Computed values

According to GGA-PBEsol, K3Ta2BiO9 (space group P-3m1) (+2.25% biaxial strain in the (0001) plane) has a calculated lowest direct bandgap of 1.427 eV.
According to DD-r2SCANH, LiZrRuBi (space group F-43m) (on the lattice of LiZrRuSb) has a calculated lowest direct bandgap of 2.017 eV.
According to rev-vdW-DF2, thortveitite-type In$_2$Si$_2$O$_7$ (uniaxial [010] strain of -2.4%) has a calculated lowest direct bandgap of 3.031 eV.
At the r2SCAN+rVV10 level, Zn$_2$PCl$_2$ (space group C2/m) (at the lattice parameters of Hg$_2$PCl$_2$) shows a calculated lowest direct bandgap of 2.568 eV.
At the GGA-PBEsol level, Al$_2$NP (space group Pmn2$_1$) ((001)-plane biaxial strain: -2%) (remark: doubtful: the gap is so narrow that the bands may be crossed or inverted) shows a calculated lowest direct bandgap of 0.150 eV.
At the HSE level, CdScCsBr$_6$ (space group P312) (at the lattice parameters of CsScCdCl$_6$) shows a calculated lowest direct bandgap of 4.391 eV.
At the LC-ωPBE level, InTl$_2$ScCl$_6$ (space group R3) (uniaxial [1-100] strain of -1.5%) shows a calculated lowest direct bandgap of 8.524 eV.
According to rSCAN, LiNbPtCd (space group F-43m) has a calculated lowest direct bandgap of 0.977 eV.
According to HSE, ordered In$_{0.2}$Ga$_{0.6}$Al$_{0.2}$Sb (space group Imm2) has a calculated lowest direct bandgap of 0.795 eV.
At the DD-RSH-CAM level, VAlO$_4$ (space group F-43m) (+2% biaxial strain parallel to (001), zero out-of-plane strain) shows a calculated lowest direct bandgap of 8.281 eV.
According to HISS, SrZnO2 (space group P3121) (on the lattice of BaZnO2) has a calculated lowest direct bandgap of 4.284 eV. Experimentally, SrZnO2 (Pnma) has a band gap of 3.95 eV (nanostructure, optical absorption edge).
At the revPBE0 level, KTe (space group Pbam) shows a calculated lowest direct bandgap of 2.319 eV.
According to HSE, Si2Ge3 (space group Imma) has a calculated lowest direct bandgap of 0.990 eV.
At the r²SCAN level, rhombohedral CsTlI2 (space group R3m) shows a calculated lowest direct bandgap of 3.391 eV.
According to HSE, BaTl2Te4 (space group P4/nbm) has a calculated lowest direct bandgap of 0.340 eV.
According to LMBJ, CsRb3Sr2Ca2As4 (space group Fmm2) (at 0.5 GPa) has a calculated lowest direct bandgap of 2.448 eV.